orthorhombic Sr2ZrO4 in Pbam; HSE06; electronic permittivity: 3.61; refractive index: 1.90; birefringence: 0.078; reflectance below the gap: 0.096; electronic polarisability: 11.6 Å³ per formula unit
cristobalite-type BPO4 in I-4; r²SCAN; electronic permittivity: 2.53; ionic permittivity: 2.24; refractive index: 1.59; birefringence: 0.006; reflectance below the gap: 0.052; electronic polarisability: 5.08 Å³ per formula unit [expt.: electronic permittivity = 2.7 (tetragonal I-4, single crystal, in the basal plane, 300 K, FTIR reflectivity), refractive index = 1.597 (high-cristobalite type, at 589 nm, mean index), size of the birefringence = 0.0052 (at 1014 nm)]
cubic TaCoGe in F-43m; HSE06; electronic permittivity: 17.1; refractive index: 4.14; birefringence: 0.000; reflectance below the gap: 0.373; electronic polarisability: 9.14 Å³ per formula unit
triclinic Co2As2O5 in P-1; r2SCAN+U and HSE06; electronic permittivity: 3.87; ionic permittivity: 4.11; refractive index: 1.97; birefringence: 0.096; reflectance below the gap: 0.106; electronic polarisability: 14.1 Å³ per formula unit